With MACE-MPA-0+D3(BJ) (machine-learned potential), we obtain for La2PbSnO6 (R-3) an elastic constant C44 of 31.75 GPa, a ν_VRH of 0.309, a longitudinal wave speed cL in a polycrystal of 4.295 km s⁻¹, a shear sound speed (polycrystalline) of 2.260 km s⁻¹ and a Debye temperature from elastic constants of 297.2 K.

With LDA, we obtain for Ti2Mo2C3Si (P6_3/mmc) (ε_biax = -2.4% in the (0001) plane, all other strains zero) a density of electronic states g(E) within roughly 0.4 eV on either side of the Fermi level of 0.444 states/eV per atom.

Calculations on NbMoS4 (P-6m2) with PBE+D3(BJ) yield an E_form of -1.1 eV/atom.

Calculations on SnGe (P6_3mc) with rev-vdW-DF2 yield a mean atomic volume of 30 A^3/atom.

Calculations on delafossite CuInO2 (R-3m) with r²SCAN yield a mean atomic volume of 14 A^3/atom. In the lab, it shows a volume of 13.60 Å³/atom (diffraction).

With MS2, we obtain for V6PN2 (P-31c) (remark: doubtful: it includes the strain energy of another functional's geometry) a total energy with respect to the P312-ordered phase of 6.970 meV/atom.

Calculations on Ge2ScInS5 (P3m1) with r²SCAN+rVV10 yield a Hill-averaged shear modulus GH of 13.74 GPa, an E_Hill of 36.13 GPa, an elastic constant C11 of 91.13 GPa, an elastic constant C12 of 44.41 GPa, an elastic constant C13 of 18.93 GPa and an elastic constant C33 of 24.29 GPa.

Calculations on AlNbO4 (P-4m2) with PBEsol (remark: doubtful) yield an average electron effective mass of 0.69 m0.

With LDA, we obtain for w-boron nitride (P6_3mc) (ε_[1-100] = -1%, uniaxial) a strain-induced change in total energy of 1.820 meV/atom and a uniaxial stress σ (positive in tension) of -9.744 GPa.

Calculations on MgZn3O4 (P3m1) with GW (G0W0@PBEsol) yield a calculated minimum direct band gap of 2.536 eV. As measured, Mg0.25Zn0.75O (alloy, wurtzite, P63mc) has a band gap of 3.8 eV (film, 300 K, optical absorption).

With revTPSS, we obtain for tin (R-3) (remark: doubtful: it includes the strain energy of another functional's geometry) an energy relative to the diamond cubic phase of 15.97 meV/atom.

Calculations on HfGeN2 (P4/mmm) with PBEsol yield a Debye temperature from elastic constants of 429.5 K.

With LAK, we obtain for CuZr (Pm-3m) a density of electronic states g(E) within roughly 0.2 eV on either side of the Fermi level of 1.563 states/eV per atom and a ⟨vF⟩ of 2.494 10⁵ m/s.

With r²SCAN, we obtain for SnSi5 (P3m1) a mean atomic volume of 22 A^3/atom.

Calculations on CrSn2 (P6_422) with MACE-MPA-0 (machine-learned potential) (remark: not the ground state) yield an elastic constant C44 of 9.70 GPa.

With PBE, we obtain for a sheet of InGaS2 (on the lattice of InGaSe2) (remark: without LO-TO splitting) a highest phonon wavenumber at q = 0 (without LO–TO splitting) of 286 cm^-1.